formula  space group  system  method  remark  result  expt.
ordered GaTe₀.₅Se₀.₅  R3m, #160  +2% equibiaxial strain in (0001)  PBE+D3(BJ)  -  lowest zone-center optical phonon frequency (negative if imaginary) 49.54 1/cm  -
Ag₄Mg₃Sc  Im3̄m, #229  -  MS2  -  total DOS at the Fermi energy 0.569 states/eV per atom  -
In4GaAsSb4  R-3m  at 2 GPa  r2SCAN meta-GGA  -  a 4.127 Å; lattice parameter c 51.75 Å; density 7.121 g/cm³; avg. NN distance rNN 2.892 Å; shortest Ga–neighbor distance in the first coordination shell 2.850 Å; longest Ga–neighbour distance in the first coordination sphere 2.850 Å  -
WMoO6  P4/mmm  at 6 GPa  DFT (PBE)  -  a 5.366 Å; lattice parameter c 3.794 Å; density 5.713 g/cm³; avg. NN distance rNN 1.894 Å; shortest W–neighbor distance in the first coordination shell 1.897 Å; longest W–neighbour distance in the first coordination sphere 1.902 Å  -
wurtzite aluminium nitride  -  +3.6% equibiaxial strain in (0001)  MEAM (force field)  -  V/N 11 Å^3/atom  unstrained AlN (P63mc): volume 10.43 Å³/atom (diffraction)
AgGaO₂ (silver gallate)  R3m, #160  -  rev-vdW-DF2  -  formation energy per atom -1.1 eV per atom  -
AgGaO₄Sr₂  P4/mmm, #123  +3% shear, axes [110] and [001]  DFT (PBE)  -  avg. NN distance rNN 2.145 Å; shortest Ga–neighbor distance in the first coordination shell 1.924 Å; longest Ga–neighbour distance in the first coordination sphere 1.924 Å  -
ordered K₀.₅Li₀.₅BiO₃  R32, #155  -  WC  -  calculated band-gap energy 0.2 eV  -
rock-salt PbTe  Fm-3m  +0.5% uniaxial strain along [001]  DFT (PBE)  without LO-TO splitting  ω_max(Γ) 27 1/cm  unstrained PbTe (rocksalt, Fm-3m): highest zone-centre phonon 25.81 cm⁻¹ (single crystal, 100 K, inelastic neutron scattering)
alpha-cristobalite silicon(IV) oxide  -  under biaxial strain of +2% in the (100) plane, other dimensions fixed  DFT (PBEsol)  without LO-TO splitting  ω_max(Γ) 1203 1/cm  unstrained SiO2 (P41212): highest zone-centre phonon 1196 cm⁻¹ (powder, infrared spectroscopy)
AuIn₈Pd  C222, #21  -  DFT (PBEsol)  -  V/N 24 Å^3/atom  -
β-NiZn  Pm3̄m, #221  -  MACE-MPA-0 (machine-learned potential)  -  V/N 12 Å^3/atom  volume 12.30 Å³/atom (diffraction)
ordered Sc₀.₇₅In₀.₂₅N  Cmmm, #65  +2% uniaxial deformation along [001]  DFT (PBE)  -  a 6.407 Å; length of lattice vector b 9.097 Å; lattice parameter c 3.295 Å; density 5.287 g/cm³; avg. NN distance rNN 2.255 Å; shortest In–neighbor distance in the first coordination shell 2.335 Å  -
Al₆C₃O₂  R3̄m, #166  -  DFT (PBE)  -  V/N 12 Å^3/atom  -
Fe2PtNi  Pmm2  -  DFT (PBE)  -  D(E) averaged from about 0.4 eV below to about 0.4 eV above EF 0.834 states/eV per atom; degree of spin polarisation around EF -34.08 %; largest single-site spin moment (m_max) 2.761 Bohr magnetons  -
HgNiSn₄  P4/mmm, #123  pressure: 6 GPa  MACE-MPA-0 (machine-learned potential)  -  V/N 23 Å^3/atom  -